Computed values

trigonal NbPb<sub>2</sub>S<sub>5</sub>Se (No. 156) by r2SCAN-L => mean density of states in a window of roughly ±0.2 eV centred on E<sub>F</sub> 0.373 states/eV per atom
monoclinic WCr<sub>10</sub> (No. 12), ε<sub>biax</sub> = +0.5% in the (010) plane by DFT-r2SCAN => d<sub>max</sub> from W to its first coordination shell 2.929 angstrom, strain component in the direction normal to (010) -0.273 %
rhombohedral MnCo<sub>2</sub>Al<sub>4</sub> (No. 166) by HISS => calculated E<sub>g</sub> 0.00 eV
tetragonal Ag<sub>5</sub>Cu<sub>3</sub> (No. 107), -3% strain along the [100] axis, no transverse cell relaxation by DFT-r2SCAN => calculated E<sub>g</sub> 0.00 eV
Ta7Cu6 (R-3m) by PET-MAD-S 1.6 (machine-learned potential) => Hill-averaged shear modulus G<sub>H</sub> 81.96 GPa, isotropic Young's modulus in the Voigt–Reuss–Hill (VRH) scheme 211.7 GPa, c<sub>11</sub> 295.3 GPa, c<sub>12</sub> 137.6 GPa, c<sub>13</sub> 93.25 GPa, c<sub>33</sub> 287.7 GPa
tetragonal Hf<sub>4</sub>Ta<sub>4</sub>TeSe<sub>3</sub> (No. 107) by rVV10 (remark: doubtful) => c<sub>12</sub> 26.91 GPa
Ti2Co2SiGe (Pm), Pm order with 58% unlike pairs by PET-OMat-S (machine-learned potential) => E<sub>form</sub> -0.72 eV atom⁻¹
Cu3Al2InSe6 (C2) by HSE06+D3 => calculated E<sub>g</sub> 1.62 eV
Na2ZrSO6 (R-3) by HSEsol => calculated E<sub>g</sub> 4.49 eV
trigonal Sn<sub>2</sub>PtS<sub>3</sub>Se<sub>3</sub> (No. 156), uniaxial strain ε = +0.5% along [1-100] by HSE06+D3 => calculated smallest valence-to-conduction band gap at the same k-point 1.951 eV, strain energy 0.220 meV atom⁻¹, σ<sub>uniaxial</sub> (tensile > 0) 0.626 GPa
monoclinic VW<sub>2</sub> (No. 11) by PET-OMat-S (machine-learned potential) (remark: without LO-TO splitting) => highest phonon wavenumber at q = 0 (without LO–TO splitting) 274 cm⁻¹
trigonal RbAgSiCl<sub>6</sub> (No. 149) by DFT-PBEsol => photon energy at which the absorption coefficient reaches 10 μm⁻¹ 4.885 eV, optical reflectivity at a wavelength of 589 nm 8.961 %, n at 589 nm 1.855, imaginary refractive index (589 nm) 0.000, n at 193 nm 2.334, imaginary refractive index (193 nm) 0.346
rhombohedral USn (No. 166), uniaxial strain ε = +2.4% along [0001] by MACE-MPA-0 (machine-learned potential) (remark: without LO-TO splitting) => highest phonon wavenumber at q = 0 (without LO–TO splitting) 133 cm⁻¹
C6I6 (P21/c) by r2SCAN+D3(BJ)-ATM => hole conductivity effective mass (directional harmonic mean) 1.596 m_e
tetragonal TiNbCo<sub>4</sub>Ag<sub>2</sub> (No. 115) by MACE-MPA-0 (machine-learned potential) (remark: without LO-TO splitting) => highest phonon wavenumber at q = 0 (without LO–TO splitting) 253 cm⁻¹
orthorhombic Hf<sub>4</sub>TiMo (No. 38) by HSE12s => mean density of states in a window of roughly ±0.2 eV centred on E<sub>F</sub> 0.790 states/eV per atom
tetragonal Ni<sub>3</sub>Pt<sub>4</sub>Cu (No. 123) by DFT-PBEsol => lattice parameter a 2.694 angstrom, lattice parameter c 14.27 angstrom, crystallographic density D<sub>x</sub> 16.36 g/cm^3, mean nearest-neighbor separation 2.601 angstrom, shortest center-to-vertex distance in the Pt coordination polyhedron 2.591 angstrom, d<sub>max</sub> from Pt to its first coordination shell 2.694 angstrom
hexagonal Ti<sub>4</sub>PbC<sub>2</sub>Se (No. 187) by DFT-PBEsol => mean density of states in a window of roughly ±0.2 eV centred on E<sub>F</sub> 0.455 states/eV per atom
monoclinic Cd<sub>5</sub>ZnS<sub>2</sub>Te<sub>4</sub> (No. 8) by DFT-r2SCAN => effective mass of electrons 0.11 m_e
monoclinic In<sub>2</sub>SnGeO<sub>7</sub> (No. 8) by DFT-r2SCAN => V/N 13.8 Å^3/atom
trigonal Ba<sub>3</sub>Au<sub>2</sub>Hg<sub>2</sub>Sb<sub>4</sub> (No. 164) by PET-OMAD-S (machine-learned potential) => Hill-averaged shear modulus G<sub>H</sub> 18.76 GPa, isotropic Young's modulus in the Voigt–Reuss–Hill (VRH) scheme 49.31 GPa, c<sub>11</sub> 89.15 GPa, c<sub>12</sub> 33.74 GPa, c<sub>13</sub> 28.25 GPa, c<sub>33</sub> 53.50 GPa
Zr4P3O (Cmmm) by PET-OMat-S (machine-learned potential) => V/N 17.0 Å^3/atom
monoclinic C<sub>29</sub>H<sub>23</sub>OP (No. 9), under 2 GPa pressure by rVV10 (remark: doubtful) => effective mass of electrons 4.53 m_e
rhombohedral Y<sub>2</sub>NiZnO<sub>6</sub> (No. 148) by DFT-PBEsol => V/N 10.6 Å^3/atom
monoclinic europium dicarbide (No. 15) by DFT-PBEsol => E<sub>form</sub> -0.05 eV atom⁻¹ [expt.: EuC2 (phase not stated): formation enthalpy -37.9 kJ/mol, or -0.131 eV/atom]
tetragonal IrPtPdSi<sub>3</sub> (No. 99), under 20 GPa pressure by DFT-PBEsol => mean density of states in a window of roughly ±0.2 eV centred on E<sub>F</sub> 0.538 states/eV per atom
trigonal In<sub>5</sub>Ga<sub>3</sub>Se<sub>8</sub> (No. 156) by PET-OMAD-S+D3(BJ) (machine-learned potential) => E<sub>form</sub> -0.44 eV atom⁻¹
WZ indium phosphide by DFT-r2SCAN => effective mass of electrons 0.08 m_e [expt.: InP (P63mc): electron mass 0.078 m_e (nanostructure, along c, magneto-photoluminescence up to 29 T)]
Zr2Ta2CN3 (Imm2) by SevenNet-l3i5 (machine-learned potential) => K<sub>0</sub> 215 GPa
trigonal Nb<sub>3</sub>Si<sub>5</sub>C<sub>8</sub> (No. 156), under 3 GPa pressure by DFT-PBEsol => calculated E<sub>g</sub> 0.00 eV
cubic Cs<sub>2</sub>NaTiCl<sub>6</sub> (No. 225) by optB88-vdW => calculated E<sub>g</sub> 0.00 eV
AlGaN2 (P3m1) by DFT (LDA) => hole conductivity effective mass (directional harmonic mean) 0.722 m_e